Calculated properties

Crystal & Space group & Case & measured & Theory & Remark & Result \\
\hline
Cs2ScBr5 & P4/mmm & on the lattice of Cs2ScCl5 & - & r²SCAN & - & polycrystalline shear modulus in the Voigt-Reuss-Hill approximation 10.97 GPa; Young's modulus E in the Hill approximation 28.57 GPa; elastic constant C$_{11}$ 38.94 GPa; elastic constant C$_{12}$ 7.29 GPa; elastic constant C$_{13}$ 15.13 GPa \\
VRe$_{2}$ & Fd$\bar{3}$m, no. 227 & in the VMn$_{2}$ lattice & - & GGA-PBEsol & doubtful & polycrystalline shear modulus in the Voigt-Reuss-Hill approximation 177.7 GPa; Young's modulus E in the Hill approximation 498.1 GPa; elastic constant C$_{44}$ 263.1 GPa; Hill-averaged Poisson ratio 0.402; polycrystalline P-wave velocity 7.262 km s⁻¹; aggregate shear-wave velocity V$_{S}$ 2.941 km s⁻¹ \\
Mg$_{5}$VO$_{6}$ & C2/m, no. 12 & - & - & r²SCAN & - & polycrystalline shear modulus in the Voigt-Reuss-Hill approximation 131.0 GPa; Young's modulus E in the Hill approximation 314.5 GPa; max. atomic spin moment m$_{s}$ 2.610 Bohr magnetons; Hill-averaged Poisson ratio 0.200; polycrystalline P-wave velocity 9.399 km s⁻¹; aggregate shear-wave velocity V$_{S}$ 5.756 km s⁻¹ \\
ScCdIn$_{2}$ & P4/mmm, no. 123 & - & - & MACE-MPA-0 (machine-learned potential) & - & polycrystalline shear modulus in the Voigt-Reuss-Hill approximation 28.10 GPa; Young's modulus E in the Hill approximation 72.52 GPa; elastic constant C$_{11}$ 84.55 GPa; elastic constant C$_{12}$ 38.27 GPa; elastic constant C$_{13}$ 45.98 GPa; elastic constant C$_{33}$ 91.76 GPa \\
Y$_{3}$Co$_{7}$Ir$_{2}$ & R$\bar{3}$m, no. 166 & - & - & SevenNet-0 (machine-learned potential) & doubtful: the cell is unstable against strain in DFT & polycrystalline shear modulus in the Voigt-Reuss-Hill approximation 29.61 GPa; Young's modulus E in the Hill approximation 82.36 GPa; elastic constant C$_{11}$ 155.2 GPa; elastic constant C$_{12}$ 114.4 GPa; elastic constant C$_{13}$ 94.61 GPa; elastic constant C$_{33}$ 216.7 GPa \\
AcMnTeO$_{6}$ & P$\bar{3}$1m, no. 162 & - & - & SevenNet-0 (machine-learned potential) & not the ground state & polycrystalline shear modulus in the Voigt-Reuss-Hill approximation 28.88 GPa; Young's modulus E in the Hill approximation 78.13 GPa; frequency of the highest optical mode at Γ in the computed cell 580.2 1/cm; energy per atom referenced to the P312 atomic arrangement 174.2 meV atom⁻¹; Hill-averaged Poisson ratio 0.353; polycrystalline P-wave velocity 4.513 km s⁻¹ \\
VNi$_{3}$Se$_{4}$ & Imm2, no. 44 & - & - & PET-OMat-S (machine-learned potential) & - & polycrystalline shear modulus in the Voigt-Reuss-Hill approximation 13.33 GPa; Young's modulus E in the Hill approximation 36.01 GPa; frequency of the highest optical mode at Γ in the computed cell 344.2 1/cm; energy per atom referenced to the P$\bar{4}$3m atomic arrangement 84.59 meV atom⁻¹; Hill-averaged Poisson ratio 0.351; polycrystalline P-wave velocity 3.173 km s⁻¹ \\
PbAg$_2$BeTe$_4$ & Ama2, orthorhombic & - & - & PET-MAD-S 1.6 (machine-learned potential) & - & polycrystalline shear modulus in the Voigt-Reuss-Hill approximation 10.23 GPa; Young's modulus E in the Hill approximation 28.33 GPa; Hill-averaged Poisson ratio 0.384; polycrystalline P-wave velocity 2.963 km s⁻¹; aggregate shear-wave velocity V$_{S}$ 1.285 km s⁻¹; Debye temperature from elastic constants 136.8 K \\
Cd$_{4}$Zn$_{2}$S$_{3}$Te$_{3}$ & P3m1, no. 156 & - & - & Stillinger-Weber (force field) & - & polycrystalline shear modulus in the Voigt-Reuss-Hill approximation 28.62 GPa; Young's modulus E in the Hill approximation 73.46 GPa; elastic constant C$_{11}$ 94.18 GPa; elastic constant C$_{12}$ 36.09 GPa; elastic constant C$_{13}$ 35.78 GPa; elastic constant C$_{33}$ 105.5 GPa \\
COSe & R3m, no. 160 & - & - & r2SCAN+D3(BJ) & - & polycrystalline shear modulus in the Voigt-Reuss-Hill approximation 4.19 GPa; Young's modulus E in the Hill approximation 10.43 GPa; elastic constant C$_{11}$ 10.51 GPa; elastic constant C$_{12}$ 3.95 GPa; elastic constant C$_{13}$ 1.18 GPa \\
ordered Cd$_{0.25}$Mg$_{0.75}$Se & I$\bar{4}$2m, no. 121 & - & - & GGA-PBEsol & - & polycrystalline shear modulus in the Voigt-Reuss-Hill approximation 15.03 GPa; Young's modulus E in the Hill approximation 40.90 GPa; elastic constant C$_{11}$ 60.17 GPa; elastic constant C$_{12}$ 43.27 GPa; elastic constant C$_{13}$ 43.22 GPa \\
C$_{16}$H$_{22}$Br$_{6}$F$_{2}$N$_{2}$Si & P$\bar{1}$, no. 2 & - & - & rVV10 & - & polycrystalline shear modulus in the Voigt-Reuss-Hill approximation 4.30 GPa; Young's modulus E in the Hill approximation 11.67 GPa; Hill-averaged Poisson ratio 0.358 \\
TaNi$_{6}$Si & P4/mmm, no. 123 & - & - & PET-OMat-S (machine-learned potential) & - & polycrystalline shear modulus in the Voigt-Reuss-Hill approximation 91.86 GPa; Young's modulus E in the Hill approximation 241.8 GPa; elastic constant C$_{11}$ 312.8 GPa; elastic constant C$_{12}$ 170.4 GPa; elastic constant C$_{13}$ 178.6 GPa; elastic constant C$_{33}$ 294.1 GPa \\
Li3CrH6 & C2/m & - & - & PET-OMat-S (machine-learned potential) & - & polycrystalline shear modulus in the Voigt-Reuss-Hill approximation 23.45 GPa; Young's modulus E in the Hill approximation 59.61 GPa; Hill-averaged Poisson ratio 0.271; polycrystalline P-wave velocity 6.893 km s⁻¹; aggregate shear-wave velocity V$_{S}$ 3.865 km s⁻¹; Debye temperature from elastic constants 631.5 K \\
CeIrGa$_{3}$ & I4mm, no. 107 & - & - & SevenNet-0 (machine-learned potential) & doubtful: it relaxed to a cell whose proportions differ from the given one's by over 8% & polycrystalline shear modulus in the Voigt-Reuss-Hill approximation 20.36 GPa; Young's modulus E in the Hill approximation 56.92 GPa; elastic constant C$_{11}$ 118.9 GPa; elastic constant C$_{12}$ 64.16 GPa; elastic constant C$_{13}$ 86.09 GPa; elastic constant C$_{33}$ 136.1 GPa \\
Ti$_{4}$MnCu & P4/mmm, no. 123 & - & - & PET-OMat-S (machine-learned potential) & - & polycrystalline shear modulus in the Voigt-Reuss-Hill approximation 37.12 GPa; Young's modulus E in the Hill approximation 101.5 GPa; elastic constant C$_{11}$ 215.3 GPa; elastic constant C$_{12}$ 84.28 GPa; elastic constant C$_{13}$ 100.4 GPa; elastic constant C$_{33}$ 152.7 GPa \\
wurtzite HgTe & - & - & HgTe (F-43m): shear modulus 14.7 GPa, Young's modulus 39.4 GPa (290 K, Hill average from single-crystal stiffnesses) & AM05 & - & polycrystalline shear modulus in the Voigt-Reuss-Hill approximation 13.46 GPa; Young's modulus E in the Hill approximation 36.38 GPa; elastic constant C$_{11}$ 60.63 GPa; elastic constant C$_{12}$ 34.85 GPa; elastic constant C$_{13}$ 26.36 GPa; elastic constant C$_{33}$ 70.94 GPa \\
AlBPSb & Pm, no. 6 & - & - & MACE-MPA-0 (machine-learned potential) & - & polycrystalline shear modulus in the Voigt-Reuss-Hill approximation 30.73 GPa; Young's modulus E in the Hill approximation 81.64 GPa; Hill-averaged Poisson ratio 0.329; theoretical Vickers hardness (H$_{v}$, empirical model) 4.640 GPa; polycrystalline P-wave velocity 5.452 km s⁻¹; aggregate shear-wave velocity V$_{S}$ 2.756 km s⁻¹ \\
NbCoGa & P$\bar{6}$2m, no. 189 & - & - & SevenNet-0 (machine-learned potential) & doubtful: it relaxed to a cell whose proportions differ from the given one's by over 8% & polycrystalline shear modulus in the Voigt-Reuss-Hill approximation 44.78 GPa; Young's modulus E in the Hill approximation 123.6 GPa; elastic constant C$_{11}$ 238.0 GPa; elastic constant C$_{12}$ 144.7 GPa; elastic constant C$_{13}$ 155.5 GPa; elastic constant C$_{33}$ 181.5 GPa \\
Co$_{2}$Ni$_{3}$ & I4/mmm, no. 139 & - & Co0.4Ni0.6 (alloy, Fm-3m): Young's modulus 199.07 GPa (film, electrodeposited) & PET-OMat-S (machine-learned potential) & - & polycrystalline shear modulus in the Voigt-Reuss-Hill approximation 97.03 GPa; Young's modulus E in the Hill approximation 249.4 GPa; elastic constant C$_{11}$ 366.0 GPa; elastic constant C$_{12}$ 73.10 GPa; elastic constant C$_{13}$ 147.8 GPa; elastic constant C$_{33}$ 274.5 GPa \\
RbKS & Pnma, no. 62 & - & - & PET-OMat-S+D3(BJ) (machine-learned potential) & - & polycrystalline shear modulus in the Voigt-Reuss-Hill approximation 9.76 GPa; Young's modulus E in the Hill approximation 25.14 GPa; Hill-averaged Poisson ratio 0.288; polycrystalline P-wave velocity 3.460 km s⁻¹; aggregate shear-wave velocity V$_{S}$ 1.887 km s⁻¹; Debye temperature from elastic constants 198.1 K \\
ZnIn$_{2}$SnN$_{4}$ & Pm, no. 6 & - & - & PET-OMAD-S (machine-learned potential) & - & polycrystalline shear modulus in the Voigt-Reuss-Hill approximation 55.04 GPa; Young's modulus E in the Hill approximation 145.1 GPa; Hill-averaged Poisson ratio 0.318; polycrystalline P-wave velocity 5.541 km s⁻¹; aggregate shear-wave velocity V$_{S}$ 2.863 km s⁻¹; Debye temperature from elastic constants 391.2 K \\
Cu$_{2}$InGaO$_{4}$ & P$\bar{6}$m2, no. 187 & - & - & MACE-MPA-0 (machine-learned potential) & - & polycrystalline shear modulus in the Voigt-Reuss-Hill approximation 44.06 GPa; Young's modulus E in the Hill approximation 118.6 GPa; elastic constant C$_{11}$ 175.2 GPa; elastic constant C$_{12}$ 83.52 GPa; elastic constant C$_{13}$ 87.82 GPa; elastic constant C$_{33}$ 336.7 GPa \\
Ta5Bi & Cmmm & - & - & PET-MAD-S 1.6 (machine-learned potential) & - & polycrystalline shear modulus in the Voigt-Reuss-Hill approximation 53.83 GPa; Young's modulus E in the Hill approximation 145.4 GPa; Hill-averaged Poisson ratio 0.350; polycrystalline P-wave velocity 3.779 km s⁻¹; aggregate shear-wave velocity V$_{S}$ 1.814 km s⁻¹; Debye temperature from elastic constants 228.2 K \\
Au$_{7}$Cu$_{2}$ & C2/m, no. 12 & - & - & EAM (force field) & - & polycrystalline shear modulus in the Voigt-Reuss-Hill approximation 34.85 GPa; Young's modulus E in the Hill approximation 97.45 GPa; Hill-averaged Poisson ratio 0.398; polycrystalline P-wave velocity 3.431 km s⁻¹; aggregate shear-wave velocity V$_{S}$ 1.411 km s⁻¹; Debye temperature from elastic constants 189.2 K \\
LaMn$_{3}$O$_{4}$ & Pm$\bar{3}$n, no. 223 & - & - & SevenNet-0 (machine-learned potential) & - & polycrystalline shear modulus in the Voigt-Reuss-Hill approximation 38.73 GPa; Young's modulus E in the Hill approximation 100.5 GPa; elastic constant C$_{11}$ 180.2 GPa; elastic constant C$_{12}$ 33.96 GPa; elastic constant C$_{44}$ 24.58 GPa; Hill-averaged Poisson ratio 0.297 \\
RbBaP & F$\bar{4}$3m, no. 216 & - & - & PET-OMAD-S (machine-learned potential) & - & polycrystalline shear modulus in the Voigt-Reuss-Hill approximation 4.57 GPa; Young's modulus E in the Hill approximation 12.74 GPa; elastic constant C$_{11}$ 37.75 GPa; elastic constant C$_{12}$ 10.74 GPa; elastic constant C$_{44}$ 1.76 GPa; Hill-averaged Poisson ratio 0.393 \\
Cu2GaAlSe4 & Aem2 & - & - & PET-OMat-S (machine-learned potential) & - & polycrystalline shear modulus in the Voigt-Reuss-Hill approximation 25.67 GPa; Young's modulus E in the Hill approximation 67.36 GPa; frequency of the highest optical mode at Γ in the computed cell 370.9 1/cm; energy per atom referenced to the I$\bar{4}$2m atomic arrangement 24.94 meV atom⁻¹; Hill-averaged Poisson ratio 0.312; polycrystalline P-wave velocity 4.347 km s⁻¹ \\
Ba5Hg & C2/m & - & - & PET-OMat-S (machine-learned potential) & - & polycrystalline shear modulus in the Voigt-Reuss-Hill approximation 5.76 GPa; Young's modulus E in the Hill approximation 14.50 GPa; Hill-averaged Poisson ratio 0.258; polycrystalline P-wave velocity 1.987 km s⁻¹; aggregate shear-wave velocity V$_{S}$ 1.134 km s⁻¹; Debye temperature from elastic constants 98.79 K \\
Ta$_{8}$Mg & I4/mmm, no. 139 & - & - & PET-OMAD-S (machine-learned potential) & - & polycrystalline shear modulus in the Voigt-Reuss-Hill approximation 31.45 GPa; Young's modulus E in the Hill approximation 88.36 GPa; elastic constant C$_{11}$ 170.1 GPa; elastic constant C$_{12}$ 146.5 GPa; elastic constant C$_{13}$ 144.2 GPa; elastic constant C$_{33}$ 186.7 GPa \\
BaCo$_{3}$Cu$_{2}$ & P6/mmm, no. 191 & - & - & MACE-MPA-0 (machine-learned potential) & - & polycrystalline shear modulus in the Voigt-Reuss-Hill approximation 33.22 GPa; Young's modulus E in the Hill approximation 89.12 GPa; elastic constant C$_{11}$ 126.0 GPa; elastic constant C$_{12}$ 84.62 GPa; elastic constant C$_{13}$ 64.92 GPa; elastic constant C$_{33}$ 162.9 GPa \\
Ba2Mn3Sb2O2 & I4/mmm & - & - & PET-OMat-S (machine-learned potential) & doubtful: it relaxed to a cell whose proportions differ from the given one's by over 8% & polycrystalline shear modulus in the Voigt-Reuss-Hill approximation 30.78 GPa; Young's modulus E in the Hill approximation 76.55 GPa; elastic constant C$_{11}$ 92.38 GPa; elastic constant C$_{12}$ 46.49 GPa; elastic constant C$_{13}$ 31.15 GPa; elastic constant C$_{33}$ 61.17 GPa \\